Calculated properties

At the PBEsol+DMFT at 600 K, paramagnetic level, iron oxide (FeO) (Pnma) (double counting: following, kelvin: 600) shows a DMFT spectral gap in the paramagnetic state of 1.7 eV, a largest dynamically screened local magnetic moment along a single axis in the paramagnetic phase (DMFT) of 3.8 μB and a maximum instantaneous local moment along a single axis (DMFT) of 3.86 μB.
According to PBEsol+DMFT at 600 K with a fixed double counting, paramagnetic, manganese nickel copper silicide (Mn4Ni3Cu3Si2) (P-6m2) (double counting: fixed, kelvin: 600) has a DMFT spectral gap in the paramagnetic state of 0.0 eV, a largest dynamically screened local magnetic moment along a single axis in the paramagnetic phase (DMFT) of 3.6 μB and a maximum instantaneous local moment along a single axis (DMFT) of 3.72 μB.
At the PBEsol+DMFT at 600 K with a fixed double counting, paramagnetic level, manganese beryllium boride (Mn2BeB2) (Immm) (double counting: fixed, kelvin: 600) shows a DMFT spectral gap in the paramagnetic state of 0.0 eV, a m*/m_band (DMFT) of 2.6, a Sommerfeld coefficient γ per formula unit from DMFT of 38.1 mJ/(mol K²), a largest dynamically screened local magnetic moment along a single axis in the paramagnetic phase (DMFT) of 1.0 μB and a maximum instantaneous local moment along a single axis (DMFT) of 2.13 μB.
At the PBEsol+DMFT at 600 K with a fixed double counting, paramagnetic level, Ni3GeH (Pm-3m) shows a DMFT spectral gap in the paramagnetic state of 0.0 eV, a m*/m_band (DMFT) of 1.3, a Sommerfeld coefficient γ per formula unit from DMFT of 12.1 mJ/(mol K²), a maximum instantaneous local moment along a single axis (DMFT) of 0.98 μB and a largest dynamically screened local magnetic moment along a single axis in the paramagnetic phase (DMFT) of 0.1 μB.
According to PBEsol+DMFT at 600 K with a fixed double counting, paramagnetic, the Y-Ni compound Y2Ni17 (R-3m) (double counting: fixed, kelvin: 600) has a DMFT spectral gap in the paramagnetic state of 0.0 eV, a m*/m_band (DMFT) of 1.8, a Sommerfeld coefficient γ per formula unit from DMFT of 175.7 mJ/(mol K²), a largest dynamically screened local magnetic moment along a single axis in the paramagnetic phase (DMFT) of 0.3 μB and a maximum instantaneous local moment along a single axis (DMFT) of 1.03 μB.
According to PBEsol+DMFT at 600 K, paramagnetic, LuFeI (P-3m1) (double counting: following, kelvin: 600) has a DMFT spectral gap in the paramagnetic state of 0.0 eV, a m*/m_band (DMFT) of 1.8, a Sommerfeld coefficient γ per formula unit from DMFT of 12.4 mJ/(mol K²), a largest dynamically screened local magnetic moment along a single axis in the paramagnetic phase (DMFT) of 0.6 μB and a maximum instantaneous local moment along a single axis (DMFT) of 1.86 μB.
At the PBEsol+DMFT at 600 K with a fixed double counting, paramagnetic level, nickeline (NiAs) shows a DMFT spectral gap in the paramagnetic state of 0.0 eV, a m*/m_band (DMFT) of 1.2, a Sommerfeld coefficient γ per formula unit from DMFT of 2.7 mJ/(mol K²), a maximum instantaneous local moment along a single axis (DMFT) of 1.02 μB and a largest dynamically screened local magnetic moment along a single axis in the paramagnetic phase (DMFT) of 0.0 μB. Experimentally, it has a band gap of 0 eV (niccolite, metallic, no gap).
At the PBEsol+DMFT at 600 K with a fixed double counting, paramagnetic level, ZrTi3Fe8 (P-4m2) (double counting: fixed, kelvin: 600) shows a DMFT spectral gap in the paramagnetic state of 0.0 eV, a m*/m_band (DMFT) of 2.0, a Sommerfeld coefficient γ per formula unit from DMFT of 121.1 mJ/(mol K²), a largest dynamically screened local magnetic moment along a single axis in the paramagnetic phase (DMFT) of 0.9 μB and a maximum instantaneous local moment along a single axis (DMFT) of 2.01 μB.
According to PBEsol+DMFT at 600 K, paramagnetic, 2H-BaMnO3 (P63/mmc) (double counting: following, kelvin: 600) has a DMFT spectral gap in the paramagnetic state of 1.4 eV, a largest dynamically screened local magnetic moment along a single axis in the paramagnetic phase (DMFT) of 2.9 μB and a maximum instantaneous local moment along a single axis (DMFT) of 3.10 μB.
According to PBEsol+DMFT at 600 K with a fixed double counting, paramagnetic, lutetium iron germanide (LuFe2Ge2) (I4/mmm) (double counting: fixed, kelvin: 600) has a DMFT spectral gap in the paramagnetic state of 0.0 eV, a m*/m_band (DMFT) of 3.4, a Sommerfeld coefficient γ per formula unit from DMFT of 58.6 mJ/(mol K²), a largest dynamically screened local magnetic moment along a single axis in the paramagnetic phase (DMFT) of 1.5 μB and a maximum instantaneous local moment along a single axis (DMFT) of 2.21 μB. As measured, LuFe2Ge2 (I4/mmm) has a band gap of 0 eV (metallic, no gap).
At the PBEsol+DMFT at 600 K, paramagnetic level, calcium copper iridium oxide (CaCu3Ir4O12) (Im-3) (double counting: following, kelvin: 600) shows a DMFT spectral gap in the paramagnetic state of 0.0 eV, a m*/m_band (DMFT) of 1.0, a Sommerfeld coefficient γ per formula unit from DMFT of 46.6 mJ/(mol K²), a largest dynamically screened local magnetic moment along a single axis in the paramagnetic phase (DMFT) of 0.0 μB and a maximum instantaneous local moment along a single axis (DMFT) of 0.27 μB.
According to PBEsol+DMFT at 600 K, paramagnetic, Fe3ZrN4 (Pm-3m) (double counting: following, kelvin: 600) has a DMFT spectral gap in the paramagnetic state of 0.0 eV, a largest dynamically screened local magnetic moment along a single axis in the paramagnetic phase (DMFT) of 4.3 μB and a maximum instantaneous local moment along a single axis (DMFT) of 4.33 μB.
At the PBEsol+DMFT at 300 K with a fixed double counting, paramagnetic level, zirconium iron germanide (Zr3Fe4Ge4) (Immm) (double counting: fixed, kelvin: 300) shows a DMFT spectral gap in the paramagnetic state of 0.0 eV, a m*/m_band (DMFT) of 2.4, a Sommerfeld coefficient γ per formula unit from DMFT of 91.9 mJ/(mol K²), a largest dynamically screened local magnetic moment along a single axis in the paramagnetic phase (DMFT) of 0.7 μB and a maximum instantaneous local moment along a single axis (DMFT) of 1.99 μB.
At the PBEsol+DMFT at 600 K with a fixed double counting, paramagnetic level, BiNi9TeS8 (P4/mmm) shows a DMFT spectral gap in the paramagnetic state of 0.0 eV, a m*/m_band (DMFT) of 1.4, a Sommerfeld coefficient γ per formula unit from DMFT of 36.9 mJ/(mol K²), a maximum instantaneous local moment along a single axis (DMFT) of 1.05 μB and a largest dynamically screened local magnetic moment along a single axis in the paramagnetic phase (DMFT) of 0.2 μB.
At the PBEsol+DMFT at 600 K, paramagnetic level, MgFe2TeCl4 (C2) (double counting: following, kelvin: 600) shows a DMFT spectral gap in the paramagnetic state of 1.8 eV, a largest dynamically screened local magnetic moment along a single axis in the paramagnetic phase (DMFT) of 3.8 μB and a maximum instantaneous local moment along a single axis (DMFT) of 3.84 μB.
At the PBEsol+DMFT at 600 K with a fixed double counting, paramagnetic level, Mn2Be (I4/mcm) (double counting: fixed, kelvin: 600) shows a DMFT spectral gap in the paramagnetic state of 0.0 eV, a largest dynamically screened local magnetic moment along a single axis in the paramagnetic phase (DMFT) of 2.6 μB and a maximum instantaneous local moment along a single axis (DMFT) of 3.05 μB.
According to PBEsol+DMFT at 600 K with a fixed double counting, paramagnetic, ThMn2Si2 (I4/mmm) has a DMFT spectral gap in the paramagnetic state of 0.0 eV, a maximum instantaneous local moment along a single axis (DMFT) of 3.04 μB and a largest dynamically screened local magnetic moment along a single axis in the paramagnetic phase (DMFT) of 2.6 μB.
According to PBEsol+DMFT at 600 K with J = 0.5 eV, paramagnetic, T′-type La3Ni2O6 (j: 0.5, double counting: following, kelvin: 600) has a DMFT spectral gap in the paramagnetic state of 0.0 eV, a m*/m_band (DMFT) of 2.3, a Sommerfeld coefficient γ per formula unit from DMFT of 11.6 mJ/(mol K²), a largest dynamically screened local magnetic moment along a single axis in the paramagnetic phase (DMFT) of 0.3 μB and a maximum instantaneous local moment along a single axis (DMFT) of 0.97 μB.
At the PBEsol+DMFT at 600 K with U = 4.3 eV, paramagnetic level, manganese titanium bromide (MnTiBr4) (P-3m1) (u: 4.3, double counting: following, kelvin: 600) shows a DMFT spectral gap in the paramagnetic state of 1.1 eV, a largest dynamically screened local magnetic moment along a single axis in the paramagnetic phase (DMFT) of 4.8 μB and a maximum instantaneous local moment along a single axis (DMFT) of 4.85 μB.
According to PBEsol+DMFT at 600 K with a fixed double counting, paramagnetic, Na3Mn4Sb4 (P4mm) (double counting: fixed, kelvin: 600) has a DMFT spectral gap in the paramagnetic state of 0.0 eV, a largest dynamically screened local magnetic moment along a single axis in the paramagnetic phase (DMFT) of 3.8 μB and a maximum instantaneous local moment along a single axis (DMFT) of 3.94 μB.
According to PBEsol+DMFT at 600 K with a fixed double counting, paramagnetic, the Nb-Mo-Fe compound Nb2Mo2Fe3 (P6/mmm) (double counting: fixed, kelvin: 600) has a DMFT spectral gap in the paramagnetic state of 0.0 eV, a m*/m_band (DMFT) of 2.1, a Sommerfeld coefficient γ per formula unit from DMFT of 71.4 mJ/(mol K²), a largest dynamically screened local magnetic moment along a single axis in the paramagnetic phase (DMFT) of 0.9 μB and a maximum instantaneous local moment along a single axis (DMFT) of 2.02 μB.
At the PBEsol+DMFT at 600 K with a fixed double counting, paramagnetic level, actinium manganese germanide (AcMnGe) (P4/nmm) (double counting: fixed, kelvin: 600) shows a DMFT spectral gap in the paramagnetic state of 0.0 eV, a largest dynamically screened local magnetic moment along a single axis in the paramagnetic phase (DMFT) of 3.5 μB and a maximum instantaneous local moment along a single axis (DMFT) of 3.67 μB.
According to PBEsol+DMFT at 600 K with a fixed double counting, paramagnetic, vanadium manganese aluminum carbide (V2Mn2AlC3) (P63/mmc) (double counting: fixed, kelvin: 600) has a DMFT spectral gap in the paramagnetic state of 0.0 eV, a m*/m_band (DMFT) of 1.7, a Sommerfeld coefficient γ per formula unit from DMFT of 25.8 mJ/(mol K²), a largest dynamically screened local magnetic moment along a single axis in the paramagnetic phase (DMFT) of 0.6 μB and a maximum instantaneous local moment along a single axis (DMFT) of 2.01 μB.
According to PBEsol+DMFT at 600 K, paramagnetic, O1-CoO2 (double counting: following, kelvin: 600) has a DMFT spectral gap in the paramagnetic state of 0.0 eV, a m*/m_band (DMFT) of 1.8, a Sommerfeld coefficient γ per formula unit from DMFT of 16.3 mJ/(mol K²), a largest dynamically screened local magnetic moment along a single axis in the paramagnetic phase (DMFT) of 0.6 μB and a maximum instantaneous local moment along a single axis (DMFT) of 1.56 μB.